DFT results

MACE-MPA-0 (machine-learned potential) predicts that WCoNi2Si5 [P3m1] has a volume of 14 Å³/atom.
DFT (r2SCAN) predicts that La6Pt4CuAuIn6 [P-62m] has a volume of 24 Å³/atom.
DFT (LDA) gives MgAg2Zn [P4/mmm] a volume of 16 Å³/atom. In the lab, MgAg2Zn (Fm-3m) shows a volume of 16.78 Å³/atom (diffraction).
HISS predicts that Cd3Zn2Te5 [Cm] has a volume of 32 Å³/atom.
PET-OMat-S (machine-learned potential) gives silver indium ditelluride [Pna2_1] a volume of 35 Å³/atom. When AgInTe2 (I-42d) is measured, the volume is 33.02 Å³/atom (diffraction).
DFT (r2SCAN) predicts that CuAg3Hf2P4 [Cm] has a volume of 18 Å³/atom.
SCAN gives Hf3C [P6_322] a volume of 18 Å³/atom.
r2SCAN+rVV10 gives SrCF [C2/m] a volume of 17 Å³/atom.
DFT (PBEsol) gives Pd2Ge3 [Pnma] a volume of 17 Å³/atom.
DFT (r2SCAN) predicts that TiTaGe [I4/mmm] has a volume of 17 Å³/atom.
DFT (r2SCAN) predicts that In6NP3As2 [Cm] has a volume of 25 Å³/atom.
MACE-MPA-0 (machine-learned potential) gives PtCoCu2 [I-4m2] a volume of 13 Å³/atom.